Calculations on neutral antisite carbon on the germanium sublattice (C<sub>Ge</sub>) in Pb<sub>3</sub>SiGe<sub>2</sub>C<sub>6</sub> (P31m) (36-atom cell) with PBE yield a mean radial displacement of the defect's first coordination shell (positive outward) of -0.332 Å and a max. displacement of host atoms of 0.378 Å. With r2SCAN, we obtain for neutral copper in an interstitial position (Cu<sub>i</sub>) in massicot (lead(II) oxide) (32-atom cell, Pb-rich) (remark: doubtful: it includes the strain energy of another functional's geometry) a defect formation energy of 2.5 eV. Calculations on S substituting for I (site 1 of 2) in 4H-CdI2 (P63mc) (1 in 16) with HSE06 yield a calculated largest gap near E<sub>F</sub> of 2.233 eV, a calculated occupied-unoccupied gap of 0.630 eV and a highest spin magnetic moment among all atomic sites of 0.435 Bohr magnetons. Experiment gives undoped CdI2 (P63mc) a band gap of 3.47 eV (an indirect gap, at an unstated temperature, from the absorption edge). With PET-OMat-S (machine-learned potential), we obtain for the (10-10) surface of AlZr<sub>2</sub>N MAX phase (8.4 Å film) a surface energy γ of 1.9 J m⁻². Calculations on the (11-20) surface of PbAlZr<sub>4</sub> (P-6m2) (5.0 Å film) with PBE yield an electron work function of 3.7 eV. With LDA (VWN), we obtain for a (001) slab of FeNi (about 8 Å thick ({311} on the underlying cubic axes)) a magnetic moment per atom of 1.7 μB per atom. With PBE, we obtain for the (11-20) surface of CoRh (P-6m2) (5.3 Å film) a magnetic moment per atom of 1.5 μB per atom. With r2SCAN, we obtain for Ga substituting for Sn in La5Sn3 (P63/mcm) (8.33% Ga) an a of 9.479 Å, a lattice parameter c of 7.098 Å, an avg. dopant–NN distance (11 neighbors) of 3.540 Å and a per-atom volume change ΔV/V<sub>0</sub> of -0.586 %.